Computed values

[HSE06+D3(BJ)] zirconium(IV) telluride in P6_3mc, #186: electronic DOS in a window of about ±0.2 eV centered on the Fermi energy = 0.170 states/eV per atom
[DFT-HSE06] Ca2AlGaO5 in P1, #1: calculated band gap Eg = 4.71 eV
[DFT-r2SCAN] ZrCoCu4 in F-43m, #216: electronic DOS in a window of about ±0.4 eV centered on the Fermi energy = 0.582 states/eV per atom, DOS spin polarization near EF = -21.28 %, maximum local spin moment = 1.781 μ_B
[DFT-HSE06] (001)-oriented IrNiO4 surface in P2/c, #13, slab thickness = 10.0 Å (remark: doubtful): E_vac − E_CBM = 6.14 eV
[DFT-PBEsol] B2 TiRu in Pm-3m, #221, rhodium on the ruthenium site (Rh_Ru), substituted fraction x = 1/16: energy of substitution = -0.10 eV
[optB88-vdW] ScCu6Si2 in P4/mmm: electronic DOS in a window of about ±0.4 eV centered on the Fermi energy = 0.342 states/eV per atom
[DFT-PBEsol] AuAg7 in Fm-3m, neutral O interstitial, 32-atom cell (remark: doubtful): electronic DOS in a window of about ±0.4 eV centered on the Fermi energy = 0.282 states/eV per atom
[r2SCAN+SOC] Ba2AuSi in R3m, #160, neutral gold vacancy defect (Vac_Au), periodic cell with 28 atoms: electronic DOS in a window of about ±0.4 eV centered on the Fermi energy = 0.648 states/eV per atom
[DFT-PBEsol] ZrNiCuSi2 in I-4m2, Y substituting for Zr, 1 in 5: electronic DOS in a window of about ±0.4 eV centered on the Fermi energy = 0.326 states/eV per atom
[optB88-vdW] PtSSe in P-3m1, #164, nanosheet, thickness of 4 layers: calculated minimum direct band gap = 0.825 eV
[DFT-PBEsol] Nb2CrFe3 in P6_3/mmc, #194: transverse sound velocity vt of the polycrystalline aggregate = 3.350 km s⁻¹, elastic Debye temperature θD = 479.7 K
[DD-PBE0] Tl2SeSO4F2 in Pm, #6: calculated band gap Eg = 5.88 eV
[DFT-HSE06] TiRhPtPd in P-1, #2: calculated band gap Eg = 0.00 eV
[DFT-r2SCAN] CdInPS in R3m, #160, copper on the cadmium site (Cu_Cd), substituted fraction x = 1/7: unit-cell parameter a = 4.132 Å, unit-cell parameter c = 20.27 Å, ⟨dNN⟩ (dopant site, 4-fold coordination) = 2.337 Å, per-atom volume change ΔV/V0 = -2.557 %
[r2SCAN+D3(BJ)] ordered W0.5Mo0.5S0.5Se1.5 in P2_1/m, #11, nanosheet, thickness of 2 layers: ⟨dNN⟩ = 2.464 Å, thickness d from the bottommost to the topmost atom = 9.779 Å, mean layer spacing = 6.438 Å
[PET-OMat-S+D3(BJ) (machine-learned potential)] ordered ZnSn0.5Si0.5N2 in I-4, #82, neutral zinc-on-silicon antisite (Zn_Si), relative to the pure elements, supercell of 40 atoms: formation enthalpy = 6.05 eV
[r2SCAN+D3(BJ)] CuAu-ordered CuInS2 in P-4m2, Ag substituting for In, 1 in 8: energy of substitution = 1.96 eV
[N12] Fr3Ag3Sb2 in R-3m, #166: second-order elastic constant C33 = 29.71 GPa, second-order elastic constant C44 = 7.96 GPa, Poisson's ratio νH in the Hill approximation = 0.304, polycrystalline longitudinal elastic wave velocity vl = 1.915 km s⁻¹, transverse sound velocity vt of the polycrystalline aggregate = 1.016 km s⁻¹, elastic Debye temperature θD = 100.3 K
[DFT-PBEsol] Sc3PtC in Imma, #74, neutral platinum vacancy defect (Vac_Pt), relative to the pure elements, supercell of 30 atoms: formation enthalpy = 2.99 eV
[DFT-r2SCAN] Ir2NiCu2Al3 in Cmm2, #35: unit-cell parameter a = 5.199 Å, b-axis lattice constant = 7.611 Å, unit-cell parameter c = 5.231 Å
[r2SCAN+D3(BJ)] Ruddlesden-Popper Ba2ZrO4, indium on the zirconium site (In_Zr), substituted fraction x = 1/5: M_tot per cell = 0.987 μ_B, maximum local spin moment = 0.155 μ_B
[rVV10] gallium monosulfide in R-3m, #166: unit-cell parameter a = 3.661 Å, unit-cell parameter c = 23.22 Å; vs measured: a = 3.605, c = 23.45 Å (3-layer polytype, powder X-ray diffraction)
[DFT-r2SCAN] MnCuGa in P63/mmc, Fe substituting for Cu, 1 in 12: electronic DOS in a window of about ±0.4 eV centered on the Fermi energy = 0.486 states/eV per atom, DOS spin polarization near EF = -36.67 %, maximum local spin moment = 3.424 μ_B
[PET-OMat-S (machine-learned potential)] Mn3Ni in I4/mmm, #139 (remark: without LO-TO splitting): highest-frequency Γ mode without LO–TO splitting = 246 1/cm
[r2SCAN+SOC] PtNi3Al4 in I4/mmm, #139, tin on the aluminum site (Sn_Al), substituted fraction x = 1/16: electronic DOS in a window of about ±0.4 eV centered on the Fermi energy = 0.414 states/eV per atom
[optB88-vdW] vanadium disilicide in I4/mmm, #139, neutral silicon vacancy defect (Va_Si), periodic cell with 27 atoms: electronic DOS in a window of about ±0.4 eV centered on the Fermi energy = 0.583 states/eV per atom
[DFT-HSE06] Ta2Ir2AlSb in I-42d, #122 (remark: doubtful): electron effective mass m* = 0.30 m_0
[DFT-PBEsol] ferroelectric lithium metatantalate, nickel on the lithium site (Ni_Li), substituted fraction x = 1/8: calculated largest gap near EF = 1.111 eV, calculated E_LUMO − E_HOMO = 0.000 eV; vs measured: undoped LiTaO3 (R3c): band gap 4.8 eV
[BEEF-vdW] Nb2NiSi2 in C2/m: cell volume per atom = 14.4 Å³/atom
[DFT-PBEsol] (001)-oriented YZr2Ga surface in Cmcm, #63, slab thickness = 8.3 Å: γ_surf = 1.50 J/m^2
[DFT-HSE06] KAcSeTe in R3m, #160, neutral actinium-on-potassium antisite (Ac_K), periodic cell with 28 atoms: calculated largest gap near EF = 2.065 eV, M_tot per cell = 2 μ_B, maximum local spin moment = 0.171 μ_B
[PBEsol+DMFT] FeRh4 in I4/mmm, #139 (remark: not the ground state): largest long-lived d-shell local moment in the paramagnetic state = 2.349 μ_B, highest instantaneous on-site magnetic moment of the d electrons = 2.716 μ_B